PBEsol predicts that CoNi<sub>2</sub>B (space group Cmcm) has a formation energy of -0.2 eV/atom.
HSE06 predicts that a S<sub>O</sub> center (next to 1 Nb and 2 Sc) in monoclinic wolframite scandium niobate (1 out of 16) has a calculated widest gap near the Fermi level of 3.929 eV and a calculated gap between filled and empty levels of 3.929 eV. Experiment gives undoped ScNbO4 (monoclinic wolframite-type, P2/c) a band gap of 4.8 eV (powder, UV-vis diffuse reflectance).